At the r2SCAN+U level, triclinic In7GeV8O28 in P1, #1 shows a volume of 13.2 Å³ per atom. At the r2SCAN level, triclinic AuTi7(CO3)16 in P-1, #2 shows a volume of 11.4 Å³ per atom. At the HSE06 level, monoclinic BaMg2Ga2N4 in Cm, #8 shows a calculated least direct gap of 3.15 eV and a calculated band gap with spin-orbit coupling of 3.13 eV. According to r2SCAN, monoclinic Ta3Nb2Ru in C2/m, #12 has a shear modulus of 81 GPa and a Young's modulus of 216 GPa. At the the study of a defect (r2SCAN, along one configuration coordinate) level, a N substitutional on O (N_O) in tetragonal BaO2 in I4/mmm, #139 shows a defect's Huang-Rhys factor of 12.8 and a room-temperature width of the acceptor's emission band of 0.759 eV. According to r2SCAN+rVV10, SrPbO2 in Pmmn has a volume of 20.8 Å³ per atom. According to r2SCAN, monoclinic Ag2ZnSiO4 in Pc, #7 has a volume of 13.0 Å³ per atom. As measured, Ag2ZnSiO4 (Pc) has a volume of 12.98 Å³/atom (diffraction). At the HSE06, as a correction to r2SCAN level, the (10-10) hexagonal Bi2Si3O9 surface in P63/m, #176 (against: GaN) shows an ionisation energy by HSE06 of 8.46 eV and an electron affinity by HSE06 of 3.19 eV. At the r2SCAN+rVV10 level, tetragonal LiEu2Al in P4/mmm, #123 shows an energy of formation of -0.14 eV per atom. At the r2SCAN+rVV10 level, the (101) orthorhombic SrPrCuSe3 surface in Pnma, #62 shows a surface energy of 0.66 J/m². According to r2SCAN, the (120) orthorhombic BeGeN2 surface in Pna21, #33 has an ionization potential of 5.49 eV. At the PBEsol level, Y12Cu5Sb in Immm shows a density of 5.61 g/cm³, an energy above competing phases of 33 meV/atom and a states at Fermi level of 0.85 per eV per atom. At the DD-RSH-CAM with spin-orbit coupling level, orthorhombic Li2SnTeO6 in Pnn2, #34 shows a calculated band gap of 6.40 eV. As measured, it has a band gap of 4.0 eV. According to r2SCAN+rVV10, rhombohedral Hf4N3 in R3m, #160 has an elongation of the equilibrium shape of 1.08, a flatness of the equilibrium shape of 1, a share of the equilibrium shape on its main form of face of 48.6 %, a mean surface energy of the equilibrium shape of 2.32 J/m², a formation energy of a 5 nm particle of -1.475 eV per atom and a sphericity of the equilibrium shape of 0.93. At the r2SCAN level, cubic PdSbAs in P213, #198 shows a shear modulus of 47 GPa and a Young's modulus of 123 GPa. At the r2SCAN+U+rVV10 level, the (01-1) triclinic Bi3Ni4ScO12 surface in P1, #1 (remark: may be polar) shows a surface energy of 1.27 J/m². At the r2SCAN level, the (111) cubic V2Ni21B6 surface in Fm-3m, #225 (spin-restricted) shows a surface energy of 2.38 J/m². According to r2SCAN, the (111) monoclinic Ho2MgTiO6 surface in P21/c, #14 has a surface energy of 1.41 J/m². According to r2SCAN, the (31-2) monoclinic Ag5Au4Zn2 surface in C2/m, #12 has a surface energy of 0.90 J/m². According to r2SCAN, hexagonal Ti2CuN in P63/mmc, #194 has a net moment of 0.00 μB per atom. At the PBEsol level, Ga2Al3O8 in C2/m shows a net moment of 0.08 μB per atom. At the HSE06+D3 level, cubic (NH4)8Sn(TeBr6)3Br6 in Pm-3m, #221 shows a calculated band gap with spin-orbit coupling of 2.24 eV, a density of 3.63 g/cm³ and an energy above competing phases of -1 meV/atom. According to r2SCAN, cubic Rh7Ge in Fm-3m, #225 has an energy of formation of -0.14 eV per atom. At the r2SCAN level, the (211) tetragonal Hf2TiSi2 surface in P4/mbm, #127 shows an adsorption energy of whole H2O in r2SCAN of -1.28 eV. According to r2SCAN, orthorhombic YAg7Al5 in Imm2, #44 has an energy of formation of -0.21 eV per atom. According to r2SCAN, monazite-type BiPO4 has a density of 6.80 g/cm³, an energy above competing phases of -88 meV/atom and a cohesive energy of 4.93 eV/atom. As measured, BiPO4 (P21/m) has a density of 6.323 g/cm³. According to r2SCAN, monoclinic Na2MgHfO4 in P2/m, #10 has a volume of 11.5 Å³ per atom. According to r2SCAN, monoclinic Tm2Si9B36C in Cm, #8 has a volume of 10.1 Å³ per atom. At the r2SCAN level, the (10-12) CoSn-type PtTl surface shows a surface energy of 0.73 J/m². According to the study of doping limits (r2SCAN+rVV10, against HSE06's band edges), zinc-blende GaP in F-43m, #216 has a n-type doping limit below the conduction-band bottom of -0.13 eV, a p-type doping limit above the valence-band top of -0.83 eV and a higher doping limit of -0.13 eV. According to r2SCAN+rVV10, tetragonal NdGaSi in I41md, #109 has a shear modulus of 64 GPa and a Young's modulus of 155 GPa. At the r2SCAN+rVV10 level, aluminate sodalite Cd4Al6O12Te shows a density-of-states mass of the electrons of 0.35 mₑ, a density-of-states mass of the holes of 26.37 mₑ, an electrons' least distance to the next band, among the states near their edge of 2.40 eV, an electron mass in the lightest direction of 0.35 mₑ, an electron mass in the heaviest direction of 0.35 mₑ and a distance from the electrons' edge to the other spin's of 0.00 eV.